Calculated properties

CuMgSi2O6 (No. 14); DFT-r2SCAN; maximum local magnetic moment: 0.69 μB; μ_0M_s: 0.00 T; ferromagnetic stabilization energy relative to the lowest competing magnetic order: -1 meV per magnetic atom
Ru4AlSi3 (No. 123); DFT-r2SCAN; bulk modulus: 269 GPa
SrPbTe2 (No. 123); r2SCAN+rVV10; volume per atom: 35.7 Å³ per atom
InMoO4(OH) (No. 2); HSE06+D3; theoretical minimum direct band gap: 4.99 eV; theoretical band-gap energy (incl. SOC): 4.93 eV; density ρ: 4.15 g/cc; decomposition energy (negative if stable): 0 meV per atom
La2O (P4/mmm); DFT-r2SCAN; volume per atom: 23.1 Å³ per atom
MgPo (No. 216); r2SCAN+rVV10; shear modulus: 11 GPa; elastic modulus: 30 GPa
NiSi (No. 63); DFT-r2SCAN; formation energy from the elements: -0.29 eV atom⁻¹; vs measured: NiSi (Pnma): formation enthalpy -86.3 kJ/mol
ordered Hf0.5Ti0.5W2Au (No. 51); DFT-r2SCAN; formation energy from the elements: -0.22 eV atom⁻¹